Simulation summary

- (112̄0) BaIrO₆Sc surface (P312, trigonal), t_film = 10.6 Å: HSE06 ionization energy 6.32 eV
- (1 0 0) beta-BMo surface, t_film = 9.4 Å: AM05 density of states within about 0.2 eV of the Fermi level 0.560 states/eV per atom
- ScHf2Si2 (P4/mbm), (100) surface, 14.0 Å film: HSE03+SOC (remark: doubtful: it includes the strain energy of another functional's geometry) surface energy 2.18 J/m2
- Hf₂Se₈SnZr (P3m1, trigonal), In atom occupying a Sn lattice site (InSn), 1 of 4 replaced: r2SCAN+D3(BJ) substitution energy 0.30 eV
- Y3PdAg2 (P4/mmm), (110) surface, 7.5 Å film: PBEsol calculated band gap 0.00 eV
- PuSb (Fm-3m), (001) surface, 6.2 Å film: WC (remark: doubtful: it includes the strain energy of another functional's geometry) surface energy 0.70 J/m2
- CoTa₂V₃ (R3̄m, rhombohedral), Ti atom occupying a vanadium lattice site (Ti_V), 1 of 12 replaced: r2SCAN+rVV10 substitution energy 0.21 eV
- Ge₆Mo₂W (Fmmm, orthorhombic): PBEsol density of states within about 0.2 eV of the Fermi level 0.245 states/eV per atom
- (0 1 0) ClCsHORb surface (Cm, monoclinic), t_film = 8.6 Å: PBEsol electron affinity 0.91 eV
- O₄Rb₂Te (I4/mmm, tetragonal), F atom occupying an O lattice site (FO) (next to 2 Te), 1 of 20 replaced: HSE06 (remark: doubtful: the cell isn't fully relaxed) calculated widest gap near the Fermi level 2.520 eV, calculated gap between filled and empty levels 0.000 eV
- (0 0 1) Bi₄Pt₂Rh surface (C2/m, monoclinic), t_film = 6.1 Å: r²SCAN surface energy 0.88 J/m2
- (1 0 0) CdSnTe₄Zn₂ surface (C2/m, monoclinic), t_film = 20.5 Å: r²SCAN mean distance to the nearest neighbour 2.813 Å, distance between the film's outermost nuclei 18.46 Å, shortest distance between two atoms 2.564 Å
- IrLaPSi (P4/nmm, tetragonal), Cu atom occupying an Ir lattice site (CuIr), 1 of 8 replaced: optB88-vdW (remark: doubtful: it includes the strain energy of another functional's geometry) substitution energy 1.79 eV
- Ag₂K₂Te₄Zr (C2, monoclinic), neutral vacant K site (VK), simulation box of 36 atoms: r²SCAN (remark: doubtful: the result may have an error that comes from the set-up or the analysis) mean outward shift of the defect site's first shell of neighbours -0.033 Å
- NiAlSn (F-43m), neutral Sn-on-Ni antisite, 24-atom cell: SCAN+rVV10 density of states within about 0.4 eV of the Fermi level 0.261 states/eV per atom
- (0 0 1) CaCuO₂ surface (Cmcm, orthorhombic), t_film = 3.8 Å: r²SCAN electron affinity 4.15 eV
- BiHf₂Pd₉ (P4/mmm, tetragonal), neutral Hf-on-Pd antisite defect (HfPd) (site 2 of 4), simulation box of 24 atoms: r²SCAN density of states within about 0.4 eV of the Fermi level 0.598 states/eV per atom
- HfSe₂SnTe₂ (P3̄m1, trigonal), neutral Te-on-Sn antisite defect (TeSn), pure-element reservoirs, 24-atom supercell: r2SCAN+D3(BJ) defect formation energy 1.40 eV
- Cd₃MgO₆Zn₂ (Cm, monoclinic), Ga atom occupying a Cd lattice site (GaCd) (site 1 of 3), 1 of 6 replaced: r²SCAN lattice constant a 17.64 Å, lattice constant b 3.384 Å, lattice constant c 5.463 Å, mean distance from the doped site to its 4 nearest neighbours 1.886 Å, change in volume per atom -1.573 %
- CaMg₄Pd₂ (P4₂/mnm, tetragonal): r²SCAN energy of formation -0.47 eV/atom
- Ca2MgTe2S (Immm): SevenNet-0 (machine-learned potential) (remark: doubtful: the cell and its end members may not have kept one structure) energy of mixing from Ca2MgS3 and Ca2MgTe3 in the Immm structure 35.83 meV/atom
- HgTe (F-43m): r2SCAN0 calculated widest gap near the Fermi level 0.917 eV, calculated gap between filled and empty levels 0.917 eV; vs lab value: band gap 0 eV (a semimetal, at an unstated temperature)
- CrGeZr (P31m, trigonal), neutral vacant Zr site (VZr), simulation box of 27 atoms: r²SCAN mean outward shift of the defect site's first shell of neighbours -0.009 Å, largest shift of a host atom 0.197 Å
- As₂Se₆Sn₃ (P3̄, trigonal), Ag atom occupying a Sn lattice site (AgSn) (6-fold site), 1 of 9 replaced: PBEsol density of states within about 0.4 eV of the Fermi level 0.198 states/eV per atom
- (1 0 0) In₂Rh₂Zn surface (P4/mbm, tetragonal), t_film = 13.0 Å: r2SCAN+SOC density of states within about 0.2 eV of the Fermi level 0.447 states/eV per atom
- As₄BeGe₂Zn (I4̄, tetragonal): PET-MAD-S 1.6 (machine-learned potential) volume 21.2 Å³/atom
- BaCoTe2O8 (C2/m), (100) surface, 8.4 Å film: PBEsol electron affinity 5.01 eV
- AuGa₂PdSr (Cmme, orthorhombic), neutral Pd-on-Ga antisite defect (PdGa) (4-fold site), pure-element reservoirs, 30-atom supercell: PBEsol (remark: doubtful) defect formation energy 0.22 eV
- CaGe₂P₂ (R3̄m, rhombohedral), Sb atom occupying a Ge lattice site (SbGe), 1 of 14 replaced: rVV10 density of states within about 0.4 eV of the Fermi level 0.194 states/eV per atom
- N₄Ti₃V₃Zr₂ (Pm, monoclinic), C atom occupying a N lattice site (C_N) (next to 2 Ti and 4 V), 1 of 8 replaced: HSE06 density of states within about 0.4 eV of the Fermi level 0.384 states/eV per atom
- In₂Pt₃ (P6₃/mmc, hexagonal), Lu atom occupying an In lattice site (LuIn) (site 1 of 3), 1 of 16 replaced: PET-OMat-S (machine-learned potential) substitution energy -1.70 eV
- (0 1 0) Ge₂Ni₂Pd surface (Pm, monoclinic), t_film = 9.2 Å: HSE06 work function 4.71 eV